Simulation summary

YBi2O4Cl [P4/mmm]; PBE; average volume per atom 17.2 Å³ per atom; vs experiment: volume = 16.46 Å³/atom (diffraction)
monoclinic CaHfH6 [C2/m]; PET-OMAD-S (machine-learned potential); average volume per atom 7.7 Å³ per atom
orthorhombic ordered Hf0.5Zr0.5O2 [Pban], (100) biaxial strain, ε = -1%; PBE; average volume per atom 11.3 Å³ per atom
B2 NiAl, at 5 GPa; r2SCAN; average volume per atom 11.4 Å³ per atom; vs experiment: NiAl (Pm-3m) at ambient pressure: volume = 11.96 Å³/atom (diffraction)